DFT results

compound & space group & system & experiment & theory & remark & result \\
\hline
cubic perovskite BaO3Ti & - & +1% uniaxial strain parallel to [001] & unstrained BaO3Ti (Pm-3m): band gap = 3.41 eV (thermal gap from high-temperature equilibrium conductivity (above 600 C), conductivity minimum vs PO2) & HSE06 & - & calculated VBM–CBM gap 3.2 eV \\
orthorhombic FeMn5Sn2 & #38 & - & - & GGA-PBE & - & density of states N(E) averaged over approximately EF ± 0.2 eV 0.842 states/eV per atom; spin polarization P close to the Fermi level 6.20 %; maximum spin magnetic moment on a single atom 1.784 μ_B \\
trigonal Hf2MoN3 & #164 & - & - & GGA-PBEsol & doubtful: it includes the strain energy of another functional's geometry & formation energy -1.6 eV per atom \\
trigonal Ge2SbScTe5 & #156 & - & - & LDA & - & formation energy -0.4 eV per atom \\
rutile O2Ti & #136 & +3% uniaxial strain parallel to [110] & - & GGA-PBEsol & - & mean lateral strain ε_lat -0.319 % \\
hcp Hf & - & +1% uniaxial strain parallel to [11-20] & unstrained Hf (P63/mmc): volume = 22.38 Å³/atom (diffraction) & r²SCAN & - & average volume per atom 22 Å³ per atom \\
hexagonal MoN2Ta & #187 & - & - & PET-OMAD-S (machine-learned potential) & - & C44 160.3 GPa; Poisson's ratio (Hill) 0.277; polycrystalline longitudinal sound velocity 6.756 km s⁻¹; transverse acoustic velocity vT in polycrystalline form 3.753 km s⁻¹; Debye characteristic temperature from elastic data 572.7 K \\
cubic Cl2Mn & #225 & - & - & LDA & not the ground state & calculated VBM–CBM gap 1.4 eV \\
TiPbPBr & - & sheet & - & LDA & doubtful: it includes the strain energy of another functional's geometry & formation energy -0.7 eV per atom \\
cubic Mn4N & #221 & under biaxial strain of +2.4% in the (111) plane & unstrained Mn4N (Pm-3m): saturation moment per atom = 0.2 μB & GGA-PBE & doubtful & magnetic moment 0.3 μ_B/atom \\
baddeleyite-type NbNO & P21/c & - & a = 4.97, b = 5.033, c = 5.193 Å (298 K, X-ray diffraction, on the paper's own axes) & GGA-PBE & - & unit-cell edge length a 4.996 Å; lattice parameter b 5.047 Å; unit-cell edge length c 5.212 Å; density ρ 6.305 g/cm^3; mean NN distance 2.009 Å; conventional unit cell angle β 99.82 ° \\
MoS2 & - & atomically thin sheet & - & GGA-PBE & - & lowest optical phonon frequency at Γ (imaginary shown as negative) 274.2 cm-1 \\